Calculated properties

SnV4O12 (P-1, no. 2)
functional: DFT-r2SCAN
bulk modulus B: 43 GPa

YAlSe3 (Pnma, no. 62)
functional: DFT-r2SCAN
ρ_calc: 5.47 g/cc
energy relative to competing phases: 110 meV atom⁻¹
cohesive energy Ec: 4.55 eV/atom

Ra3ZnO4 (R-3c, no. 167), (0001) surface
functional: DFT-r2SCAN
ionization potential (IP): 3.00 eV

BaLaCuTe3 (Cmcm, no. 63)
functional: DFT-r2SCAN
volume: 33.9 A^3/atom
measured: BaLaCuTe3 (Pnma): volume 32.60 Å³/atom (diffraction)

niobium(IV) chloride (C2/m, no. 12)
functional: Boltzmann equation in r2SCAN+rVV10
proportion of κL due to wave-like phonon tunnelling at 300 K (Boltzmann equation, r2SCAN): 5.81 %
anisotropy factor κ_lat(max)/κ_lat(min) at T = 300 K from the BTE with the r2SCAN meta-GGA: 9.37
κ_lat along the lowest-conductivity axis (T = 300 K, BTE, r²SCAN): 0.71 W/m-K
mean phonon Γ/ω at 300 K (r2SCAN BTE): 2.42 %
average lattice thermal conductivity at 300 K (r2SCAN+rVV10): 2.76 W/m-K

TiV3O8 (P1)
functional: Boltzmann equation in r2SCAN+U
κC/(κP + κC) at T = 300 K (r2SCAN+U phonon BTE): 9.56 %
mean relative phonon linewidth at 300 K (r2SCAN+U): 1.8 %

ZnCo3Fe8O16 (P-4m2)
functional: r2SCAN+U with independent particles and r2SCAN+U's gap
polarization anisotropy of the absorption onset: 0.00 eV
high-frequency dielectric constant ε∞ in the independent-particle approximation: 5.29
absorption coefficient at 589 nm: 0.58 per μm
theoretical maximum solar cell efficiency for a film 50 nm thick: 2.6 %

Fe3Co5 (Cmmm, no. 65), u: 0.5, j: 0.1, double counting: fixed, bands: r2scan, kelvin: 600
functional: r2SCAN+DMFT at 600 K with U = 0.5 eV, J = 0.1 eV and a fixed double counting, paramagnetic, with an assumed rate for phonons
remark: with mostly assumed scattering
electrical resistivity ρ of the paramagnetic phase at 600 K from DMFT: 21 μΩ·cm
Seebeck coefficient S of the paramagnetic phase at T = 600 K from DMFT: -13 μV/K

SnGeSe2 (Pmc21)
functional: vdW-DF-cx
net magnetic moment μ: 0.00 μB/atom

SrS3 (Aea2)
functional: DFT-HSE06
calculated smallest direct gap: 2.02 eV

Sr2Si5N8 (Pmn21, no. 31)
functional: BSE on r2SCAN
X-ray linear dichroism (XLD) at the nitrogen K edge: 2.09 Mb
BSE core-exciton binding energy of the first N K-edge peak: -5.2 eV

Zn2Sn2AsP3 (C2, no. 5)
functional: DFT-HSE06
calculated band gap: 1.40 eV